SnGe5 [Imm2] / HSE06 (remark: doubtful) / computed E_g (direct) 0.203 eV
PtSi4C4Sn [P3m1], +1% biaxial strain in the (11-20) plane / PBEsol / lowest ω_opt(Γ) (< 0 if imaginary) 51.20 cm^-1
hexagonal cadmium sulfide, +1% uniaxial strain parallel to [0001] / HSE06 / computed VBM–CBM gap 2.19 eV; vs observed: unstrained CdS (P63mc): band gap = 2.42 eV
CdMg4S4Se [I-4m2], -1.5% biaxial strain in the (110) plane / r2SCAN / ε(0) 6.8
NaLiTe [F-43m] / PBEsol / ε(0) 8.5
Cu2SnSiS4 [I-42m] / HSE06 / computed E_g (direct) 1.955 eV / harmonic mean of the directional hole effective masses 0.434 m_e
GePTe3 [R-3], +3% biaxial strain in the (0001) plane / rVV10 / V/N 31.7 A^3/atom
platinum [R-3m] / LDA / V/N 14.8 A^3/atom; vs observed: Pt (Fm-3m): volume = 15.08 Å³/atom (diffraction)
RbLiGa2S4 [I-4] / PET-OMAD-S (machine-learned potential) / lowest ω_opt(Γ) (< 0 if imaginary) 61.24 cm^-1
Ta2VN3 [P-62c] / PET-OMat-S (machine-learned potential) / lowest ω_opt(Γ) (< 0 if imaginary) 152.5 cm^-1
Pd2PtTeS4Se [P1] / optB88-vdW / V/N 20.1 A^3/atom
KGaGeSeS3 [P1] / AM05 (remark: doubtful: it includes the strain energy of another functional's geometry) / enthalpy of formation -0.66 eV/atom
HfSnS2 [R-3m] / LDA / N(E) within ~0.2 eV of E_F 0.422 states/eV per atom / average v_F 7.173 10⁵ m/s
PdCo3GeSi3 [R3] / N12 / V/N 11.8 A^3/atom
Hg2SeTe [P3m1] / rev-vdW-DF2 / V/N 33.7 A^3/atom
Ge4SF6 [R3], under an applied pressure of 6 GPa / HSE06+D3(BJ) (remark: doubtful: it relaxed to a cell whose proportions differ from the given one's by over 8%) / V/N 14.7 A^3/atom
Y4Se5S [P-1] / LDA / computed VBM–CBM gap 1.04 eV
CaAg2Te2 [P-3m1] / r2SCANh / computed E_g (direct) 1.967 eV
VRuAgAu [Pmmm] / PET-OMat-S (machine-learned potential) / bulk modulus B 159 GPa
Au2HPS4 [P1], on the lattice of Ag2HPS4 / sX-LDA / computed E_g (direct) 1.976 eV
CoAl3 [P4/mmm] / BEEF-vdW / N(E) within ~0.2 eV of E_F 0.476 states/eV per atom / average v_F 5.676 10⁵ m/s / arithmetic mean of the Voigt and Reuss shear moduli 30.12 GPa / VRH Young's modulus 82.73 GPa / stiffness matrix element C11 211.4 GPa / stiffness matrix element C12 70.47 GPa
TiIn3 [I4/mmm] / r2SCAN / lowest ω_opt(Γ) (< 0 if imaginary) 81.82 cm^-1
Ba3PtO4 [I4/mmm] / MACE-MPA-0 (machine-learned potential) / enthalpy of formation -2.12 eV/atom
PtGe [P3m1] / HSE06 / computed VBM–CBM gap 0.00 eV; vs observed: PtGe (Pnma): band gap = 0 eV (a metal, no gap)
HgSn [Pm-3m] / r2SCAN+rVV10 / N(E) within ~0.2 eV of E_F 0.425 states/eV per atom / average v_F 13.44 10⁵ m/s
TiFeNiAl [F-43m], +3% equibiaxial strain in (001) / PBEsol / N(E) within ~0.2 eV of E_F 0.742 states/eV per atom / average v_F 2.877 10⁵ m/s / maximum spin magnetic moment on a single atom 0.000 μB / strain-induced change in total energy 13.93 meV atom⁻¹ / avg. in-plane stress (+ = tension) 6.952 GPa
TiRhCuGa [F-43m], +1.2% equibiaxial strain in (111) / PET-OMat-S (machine-learned potential) / strain-induced change in total energy 3.383 meV atom⁻¹ / avg. in-plane stress (+ = tension) 3.125 GPa
RbAgH2I4 [I222] / HISS / computed VBM–CBM gap 4.37 eV
A15 Ta3Ge [Pm-3n] / MS-B86bl / N(E) within ~0.2 eV of E_F 1.066 states/eV per atom
InAlS3 [C2/m] / BEEF-vdW / computed VBM–CBM gap 1.43 eV
Ti2InAlC [P4/mmm] / LDA / V/N 14.1 A^3/atom
CsKPdCl4 [Pmmm], +1.5% equibiaxial strain in (001) / WC / computed E_g (direct) 1.578 eV